Simulation summary

When unstrained KTaO3 (Pm-3m) is measured, the volume is 12.69 Å³/atom (298 K, diffraction). At the r2SCAN level, KTaO3 (space group Pm-3m) (-1.2% biaxial strain in the (001) plane) shows a mean atomic volume of 12.5 Å³/atom. At the PET-OMAD-S+D3(BJ) (machine-learned potential) level, MgGeN2 (space group I-42d) (remark: without LO-TO splitting) shows a highest Γ-point phonon frequency of 745 cm-1. As measured, SrSe (Fm-3m) has a smallest direct gap of 4.47 eV (NaCl type, single crystal, 2 K, direct gap at X point). At the GW (G0W0 from PBE) level, rocksalt strontium monoselenide shows a calculated minimum direct band gap of 4.104 eV. In experiments on ZnTe (P63mc), the band gap is 2.3 eV (nanostructure, micro-photoluminescence of single nanowires at room temperature). At the WC level, wurtzite ZnTe (space group P63mc) (-2.4% biaxial strain in the (0001) plane) shows a calculated minimum direct band gap of 1.223 eV. According to r²SCAN+rVV10, B3N2As (space group I-4m2) has a calculated E_gap of 0.99 eV. According to PET-MAD-S 1.6 (machine-learned potential), Nb2HfC (space group P63/mmc) has a frequency of the lowest Γ-point optical mode (negative values denote imaginary frequencies) of 36.50 cm-1. As measured, KO3Br (R3m) has a = 6.015, c = 8.142 Å (KBrO3 type) and a density of 3.27 g/cm³ (hexagonal, 298 K). At the r2SCAN level, KO3Br (space group R3m) shows a unit-cell edge length a of 5.954 angstrom, a density of 3.304 g/cm3 and a mean nearest-neighbour (NN) spacing of 1.915 angstrom. At the r2SCAN level, TaTiAl6 (space group Cmmm) shows a calculated E_gap of 0.00 eV. As measured, HfSiO4 (amorphous) has a band gap of 6.0 eV. At the HSE06@PBE level, scheelite-type hafnium(IV) silicate shows a calculated E_gap of 6.99 eV. At the PBE+SOC level, W2Mo (space group I4/mmm) shows a mean atomic volume of 15.9 Å³/atom. In experiments on CaWO4 (I41/a), the shear modulus is 37 GPa, the Young's modulus is 96 GPa, the C11 is 146 GPa (tetragonal, single crystal, 298 K), the C12 is 62.6 GPa (tetragonal, single crystal, 298 K) and the C13 is 58.9 GPa (4.2 K, ultrasound velocities). According to PBEsol, scheelite-type calcium wolframate has an isotropic shear modulus μ (Hill approximation) of 28.71 GPa, a Hill-averaged Young's modulus of 77.07 GPa, an elastic modulus C11 of 142.8 GPa, an elastic modulus C12 of 70.66 GPa and an elastic modulus C13 of 45.88 GPa. In the lab, CaC2 (P-1) shows a volume of 16.32 Å³/atom (diffraction). At the PET-OMAD-S (machine-learned potential) level, calcium dicarbide-I shows a mean atomic volume of 15.4 Å³/atom. According to r2SCAN, TiTaRhAl (space group P4mm) has an elastic modulus C13 of 118.3 GPa, an elastic modulus C33 of 220.2 GPa, an elastic modulus C44 of 110.2 GPa, an orientationally averaged unscreened plasma frequency of 3.583 eV, a free-carrier plasma energy in the ab plane of 3.770 eV and a Drude plasma frequency for light polarized along c of 3.179 eV. When BN (F-43m) is measured, the band gap is 6.0 eV (cubic (zincblende), indirect). According to TPSS, BN (space group F-43m) has a calculated E_gap of 4.45 eV. According to LDA, Ti2InN MAX phase (remark: doubtful: it includes the strain energy of another functional's geometry) has a ΔE_f of -1.38 eV per atom. At the LDA level, ordered Ga0.5In0.5As (space group I-42d) shows a mean atomic volume of 24.8 Å³/atom.